DFT results

With r2SCAN+U, we obtain for natrochalcite-type NaNi₂H₃S₂O₁₀ (remark: the magnetic order is undecided) a maximum local magnetic moment of 1.71 μ_B, a magnetization of 0.26 T and a FM stabilisation energy against the most favourable competing order of 0.0 meV per magnetic atom.

With GGA-PBEsol, we obtain for Cu2VO3(PO4) (space group Cm) a maximum local magnetic moment of 0.56 μ_B, a magnetization of 0.00 T and a FM stabilisation energy against the most favourable competing order of -17 meV per magnetic atom.

Calculations on MnFeSe₂ (space group Cm, #8) with r2SCAN+rVV10 yield a maximum local magnetic moment of 4.19 μ_B, a magnetization of 0.00 T and a FM stabilisation energy against the most favourable competing order of -240 meV per magnetic atom.

With r2SCAN+U+rVV10, we obtain for MgFeOCl₃ (space group P2₁/m, #11) a maximum local magnetic moment of 3.84 μ_B, a magnetization of 0.00 T and a FM stabilisation energy against the most favourable competing order of -76 meV per magnetic atom.

Calculations on K₉Pb (space group R-3, #148) with r²SCAN yield a maximum local magnetic moment of 0.30 μ_B, a magnetization of 0.02 T, a Fermi-level spin polarization magnitude of 1 % and a FM stabilisation energy against the most favourable competing order of 66 meV per magnetic atom.

Calculations on CoSnBr₅F (space group P2₁, #4) with r²SCAN yield a maximum local magnetic moment of 2.49 μ_B, a magnetization of 0.00 T and a FM stabilisation energy against the most favourable competing order of -1 meV per magnetic atom.

With r2SCAN+U, we obtain for YFeF₆ (space group R-3, #148) a maximum local magnetic moment of 4.12 μ_B, a magnetization of 0.00 T and a FM stabilisation energy against the most favourable competing order of -2 meV per magnetic atom.

Calculations on LuMg₂Cr₃S₈ (space group R-3m, #166) with r²SCAN yield a maximum local magnetic moment of 2.80 μ_B, a magnetization of 0.00 T and a FM stabilisation energy against the most favourable competing order of -3 meV per magnetic atom.

With GGA-PBE, we obtain for KMnBr2Cl2 (space group R-3) a maximum local magnetic moment of 3.50 μ_B, a magnetization of 0.25 T and a FM stabilisation energy against the most favourable competing order of 13 meV per magnetic atom.

With r2SCAN+rVV10, we obtain for spinel cobalt orthotitanate (space group Fd-3m, #227) a maximum local magnetic moment of 2.54 μ_B and a magnetization of 0.00 T. In the lab, Co2TiO4 (alloy, Fd-3m) shows an ordered moment of 2.11 μB (for Co, 1.6 K, neutron powder diffraction).

Calculations on triniobium octabromide (space group P3m1, #156) with r2SCAN+D4 yield a maximum local magnetic moment of 0.19 μ_B, a magnetization of 0.00 T and a FM stabilisation energy against the most favourable competing order of -2 meV per magnetic atom.

Calculations on La2MnAlO6 (space group C2/m) with r2SCAN+U yield a maximum local magnetic moment of 3.30 μ_B, a magnetization of 0.00 T and a FM stabilisation energy against the most favourable competing order of -4 meV per magnetic atom.